Crystal & Space group & Case & Theory & Remark & Result & expt. \\
\hline
TiS3 & - & neutral Ti vacancy in a sheet, 32-atom cell & r2SCAN meta-GGA & - & calculated largest energy gap near the Fermi level 0.394 eV; calculated HOMO-LUMO gap 0.000 eV & - \\
B1 Be2 F2 O3 Rb1 & R32 & neutral beryllium vacancy (V_Be), 36-atom cell & DFT (PBE) & - & calculated largest energy gap near the Fermi level 5.487 eV; calculated HOMO-LUMO gap 0.058 eV & undoped B1 Be2 F2 O3 Rb1 (R32): optical gap = 8.18 eV (UV absorption edge) \\
In1 N3 Sc2 & I4/mmm & zirconium incorporated on the scandium sublattice (Zr_Sc), 1 in 10 & r2SCAN meta-GGA & - & calculated largest energy gap near the Fermi level 0.862 eV; calculated HOMO-LUMO gap 0.000 eV & - \\
Br1 Cl1 N2 Th2 & P21/m & tellurium incorporated on the bromine sublattice (Te_Br), 1 in 4 & HSEsol & - & calculated largest energy gap near the Fermi level 2.619 eV; calculated HOMO-LUMO gap 0.471 eV; total magnetic moment per cell 1 Bohr magnetons; maximum local spin moment 0.455 Bohr magnetons & - \\
GaAl3N4 & R-3m & neutral Ga vacancy, 32-atom cell & DFT (PBE) & doubtful: the moment doesn't fit the electron count, so bands are partly filled on this k-mesh & calculated largest energy gap near the Fermi level 2.921 eV; calculated HOMO-LUMO gap 0.000 eV & Al0.75Ga0.25N (alloy, wurtzite, P63mc): band gap = 5.25 eV (film, 300 K, deep-UV photoluminescence) \\
spinel HgAl2S4 & - & cobalt incorporated on the aluminum sublattice (Co_Al), 25% Co & r2SCAN0 & - & calculated largest energy gap near the Fermi level 2.591 eV; calculated HOMO-LUMO gap 2.591 eV & - \\
Ge1 N4 Si2 & Imma & neutral silicon vacancy (V_Si) (6-fold site), 28-atom cell & r2SCANh & - & calculated largest energy gap near the Fermi level 2.778 eV; calculated HOMO-LUMO gap 2.778 eV & - \\
AlInN2 & Cm & - & PBE0@PBE & - & calculated largest energy gap near the Fermi level 2.929 eV; calculated HOMO-LUMO gap 2.929 eV & Al0.5In0.5N (alloy, wurtzite, P63mc): optical gap = 2.56 eV (film, sputtered on sapphire, degenerate n-type 10^20-10^21 cm-3, Burstein-Moss shifted) \\
Mo1 Se3 Te1 W1 & P3m1 & - & HSE06 hybrid DFT & - & calculated largest energy gap near the Fermi level 1.177 eV; calculated HOMO-LUMO gap 1.177 eV & - \\
Al4 As3 Ga4 P5 & P1 & neutral gallium vacancy (V_Ga) (site 1 of 4), 32-atom cell & HSE06 hybrid DFT & doubtful: the moment doesn't fit the electron count, so bands are partly filled on this k-mesh & calculated largest energy gap near the Fermi level 1.074 eV; calculated HOMO-LUMO gap 0.000 eV; total magnetic moment per cell 1.499 Bohr magnetons; maximum local spin moment 0.264 Bohr magnetons & - \\
Si3 Sn1 & R3m & germanium incorporated on the silicon sublattice (Ge_Si) (next to 3 Si and 1 Sn), 1 in 21 & MS2 & - & calculated largest energy gap near the Fermi level 0.538 eV; calculated HOMO-LUMO gap 0.538 eV & - \\
Mg1 O2 Zn1 & R-3m & neutral oxygen vacancy (V_O) (next to 6 Mg), 32-atom cell & HSE06@PBE & - & calculated largest energy gap near the Fermi level 1.772 eV; calculated HOMO-LUMO gap 1.174 eV & Mg0.5Zn0.5O (alloy): band gap = 4.5 eV (film) \\
Ge3 N8 Si3 & C2 & neutral germanium-on-silicon antisite defect (Ge_Si) (site 2 of 2), 28-atom cell & HSE06@PBE & - & calculated largest energy gap near the Fermi level 4.412 eV; calculated HOMO-LUMO gap 4.412 eV & - \\
BaAlBO3F2 & P-62c & La substituting for Ba, 25% La & PBE0 & - & calculated largest energy gap near the Fermi level 7.794 eV; calculated HOMO-LUMO gap 0.000 eV; total magnetic moment per cell 1 Bohr magnetons; maximum local spin moment 0.551 Bohr magnetons & undoped BaAlBO3F2 (P-62c): optical gap = 7.52 eV (UV absorption edge) \\
Mo1 S2 & - & tungsten incorporated on the molybdenum sublattice (W_Mo) in a sheet, 1 in 12 & HSE06@PBE & - & calculated largest energy gap near the Fermi level 2.246 eV; calculated HOMO-LUMO gap 2.246 eV & - \\
HfSnS4 & P-3m1 & Al substituting for Hf, 25% Al & PBE+D3(BJ) & - & calculated largest energy gap near the Fermi level 0.674 eV; calculated HOMO-LUMO gap 0.000 eV & - \\
O3-NaCrO2 & R-3m & - & DFT (PBE) & not the ground state & calculated largest energy gap near the Fermi level 1.475 eV; calculated HOMO-LUMO gap 1.475 eV & - \\
wurtzite ZnS & - & iron incorporated on the zinc sublattice (Fe_Zn), 5.56% Fe & HSE06 hybrid DFT & doubtful & calculated largest energy gap near the Fermi level 3.202 eV & undoped ZnS (2H, P63mc): band gap = 3.91 eV (2 K, gap at Gamma) \\
As6 B5 Ga1 & Pmm2 & neutral gallium-on-arsenic antisite defect (Ga_As) (site 3 of 4), 24-atom cell & vdW-DF-cx & - & calculated largest energy gap near the Fermi level 0.355 eV; calculated HOMO-LUMO gap 0.000 eV & - \\
C1 Si1 & I-4m2 & bismuth incorporated on the silicon sublattice (Bi_Si), under +0.5% of biaxial strain in the (001) plane, 1 in 16 & DFT-LDA & - & calculated largest energy gap near the Fermi level 1.374 eV; calculated HOMO-LUMO gap 0.000 eV & undoped C1 Si1 (phase not stated): band gap = 2.3 eV (298 K, one of two polymorphs) \\
gamma-LiV2O5 & - & molybdenum incorporated on the vanadium sublattice (Mo_V) (8-fold site), 1 in 8 & DFT (PBEsol) & - & calculated largest energy gap near the Fermi level 1.802 eV; calculated HOMO-LUMO gap 0.000 eV & - \\
Al3 Ga1 O6 & Cm & neutral lithium interstitial (Li_i), 30-atom cell & DFT (PBE) & - & calculated largest energy gap near the Fermi level 3.598 eV; calculated HOMO-LUMO gap 0.000 eV & Al3 Ga1 O6 (alloy, R-3c): band gap = 7.88 eV (film, XPS energy-loss onset) \\
O1 Sn1 & Pmn21 & under +2.4% of biaxial strain in the (010) plane & rVV10 & - & calculated largest energy gap near the Fermi level 1.427 eV; calculated HOMO-LUMO gap 1.427 eV & unstrained O1 Sn1 (P4/nmm): band gap = 0.7 eV \\
As7 Ga8 P1 & Pm & - & MS2 & - & calculated largest energy gap near the Fermi level 1.056 eV; calculated HOMO-LUMO gap 1.056 eV & - \\
Mo4 S3 Se5 & P3m1 & tungsten incorporated on the molybdenum sublattice (W_Mo) (site 1 of 4), 1 in 12 & r2SCAN+D3(BJ) & - & calculated largest energy gap near the Fermi level 0.286 eV; calculated HOMO-LUMO gap 0.286 eV & - \\
Sb4 Se3 Te3 & - & sulfur incorporated on the tellurium sublattice (S_Te) (site 3 of 3) in a sheet, 1 in 6 & DFT (PBEsol) & - & calculated largest energy gap near the Fermi level 0.382 eV; calculated HOMO-LUMO gap 0.382 eV & - \\
chalcopyrite CuGaS2 & - & silicon incorporated on the gallium sublattice (Si_Ga), 1 in 8 & PBE+D3(BJ) & - & calculated largest energy gap near the Fermi level 0.689 eV; calculated HOMO-LUMO gap 0.000 eV & undoped CuGaS2 (chalcopyrite, I-42d): band gap = 2.49 eV (direct) \\
HP3-SiS2 & - & neutral silicon-on-sulfur antisite defect (Si_S), 24-atom cell & HSE06@PBE & doubtful & calculated largest energy gap near the Fermi level 1.373 eV & - \\
SiO2 & I4/mcm & Ge substituting for Si, 1 in 8 & HSE06@PBE & - & calculated largest energy gap near the Fermi level 6.246 eV; calculated HOMO-LUMO gap 6.246 eV & undoped SiO2 (phase not stated): band gap = 9.0 eV (300 K) \\
rock-salt ScN & Fm-3m & neutral Sc vacancy, 32-atom cell & r2SCANh & doubtful: the moment doesn't fit the electron count, so bands are partly filled on this k-mesh & calculated largest energy gap near the Fermi level 1.057 eV; calculated HOMO-LUMO gap 0.000 eV; total magnetic moment per cell 0.750 Bohr magnetons; maximum local spin moment 0.088 Bohr magnetons & undoped ScN (Fm-3m): band gap = 0.9 eV \\
zircon-type LuAsO4 & - & neutral lutetium vacancy (V_Lu), 48-atom cell & HSE03 & - & calculated largest energy gap near the Fermi level 4.787 eV; calculated HOMO-LUMO gap 0.179 eV; total magnetic moment per cell 3 Bohr magnetons; maximum local spin moment 0.309 Bohr magnetons & - \\
Cr1 H1 O2 & Pm & neutral chromium vacancy (V_Cr), 32-atom cell & DFT (PBEsol) & doubtful & calculated largest energy gap near the Fermi level 0.793 eV & Cr1 H1 O2 (phase not stated): optical gap = 3.0 eV (n-type inner layer of passive film on Cr, pH 8.5 buffer, photocurrent spectroscopy) \\